crystal & symmetry & system & theory & remark & result & lab value \\
\hline
Bi2In2Sb2Te9 & - & Sn atom occupying a Bi lattice site (SnBi) in a sheet, on 1 of 4 sublattice sites & SevenNet-l3i5 (machine-learned potential) & - & substitution energy 0.0 eV & - \\
Sr3Pd4Sb4 & Immm & neutral Sr interstitial (Sr_i), 33-atom simulation cell & r²SCAN & - & largest shift of a host atom 0.678 Å & - \\
Lu2Rh5B4 & Fmmm & - & HSE06 & - & density of states within about 0.4 eV of the Fermi level 0.231 states/eV per atom & - \\
Nb2TiMoC4 (100) & I-4m2 & 6.6 Å thin film & r2SCAN+D3(BJ)-ATM & - & surface energy 1.8 J/m² & - \\
NiGe & P4/nmm & (001) surface, 14.4 Å film & r2SCAN+rVV10 & - & surface energy 1.6 J/m² & - \\
Ca3Zn2Ga & P-3m1 & (11-20) surface, 7.7 Å film & MACE-MPA-0 (machine-learned potential) & - & surface energy 0.6 J/m² & - \\
Ag2CrBr6 & R-3 & - & HSE06 & - & net magnetic moment 0.2 μB per atom & - \\
orthorhombic V2O5 & Pmmn & Rh atom occupying a vanadium lattice site (Rh_V), on 1 of 8 sublattice sites & r²SCAN & - & net spin moment of the cell 2 μB; largest spin moment on one atom 0.873 μB & - \\
TiIrCo & P63/mmc & - & PBEsol & - & volume 13 Å³ per atom & - \\
orthorhombic CdP2 & - & Hg atom occupying a Cd lattice site (HgCd), on 1 of 8 sublattice sites & HSEsol & - & computed widest gap near the Fermi level 2.020 eV; computed gap between filled and empty levels 2.020 eV & undoped CdP2 (P43212): band gap = 2.02 eV (single crystal, 293 K) \\
Hg3S2Se & P3m1 & (11-20) surface, 4.2 Å film & rMS-RPBEl & doubtful: it includes the strain energy of another functional's geometry & surface energy 0.0 J/m² & - \\
TiCu2Ge & P4/mmm & neutral B interstitial (B_i), 32-atom simulation cell & r2SCAN+D3(BJ)-ATM & - & density of states within about 0.4 eV of the Fermi level 0.460 states/eV per atom & - \\
RuRh3Al4 & Pmmm & neutral Ru vacancy (VRu), vs. pure elements, 32 atoms/cell & MS0 & doubtful: it includes the strain energy of another functional's geometry & formation energy 2.5 eV & - \\
ScNi4As2 (001) & P42/mnm & 7.4 Å thin film & r²SCAN & - & density of states within about 0.2 eV of the Fermi level 0.925 states/eV per atom & - \\
Sc4In3N7 & R3 & C atom occupying a N lattice site (CN) (site 2 of 3), on 1 of 14 sublattice sites & optB88-vdW & doubtful: it includes the strain energy of another functional's geometry & substitution energy 3.6 eV & - \\
VMo (110) & Pm-3m & 6.4 Å thin film & HISS+SOC & - & computed band gap 0.0 eV & - \\
Ga3PSb2 & P3m1 & neutral P vacancy, 24-atom cell & PBEsol & - & density of states within about 0.4 eV of the Fermi level 0.285 states/eV per atom & - \\
tetradymite-type Bi2Te2Se & R-3m & Zr atom occupying a Bi lattice site (ZrBi), on 1 of 14 sublattice sites & HSE06+D3(BJ) & doubtful: the k-mesh, or the interpolation on it, may be too coarse & computed widest gap near the Fermi level 0.951 eV & undoped Bi2Te2Se (kawazulite, rhombohedral tetradymite-type, R-3m): band gap = 0.28 eV (295 K, infrared transmission) \\
MnFeCo3Ni3 & C2/m & - & PBEsol & - & density of states within about 0.4 eV of the Fermi level 1.218 states/eV per atom; spin polarisation near the Fermi level -6.49 %; largest spin moment on one atom 2.704 μB & - \\
Pt2S3 & R-3m & neutral Pt vacancy (VPt) (3-fold site), 40-atom supercell, Pt-rich conditions & rVV10 & - & formation energy 2.3 eV & - \\
RbLi2InCl6 (11-20) & R-3 & 12.7 Å thin film & HSE06 & - & ionization potential 8.3 eV & - \\
Pt2Pd9Ag & P4/mmm & - & LDA & - & density of states within about 0.4 eV of the Fermi level 1.555 states/eV per atom & - \\
Mn3Fe4 & C2/m & (100) surface, 8.0 Å film & SevenNet-l3i5 (machine-learned potential) & - & surface energy 2.0 J/m² & - \\
RbICl & P-1 & Ba substituting for Rb, 1 in 10 & BEEF-vdW & doubtful: it includes the strain energy of another functional's geometry & substitution energy -1.9 eV & - \\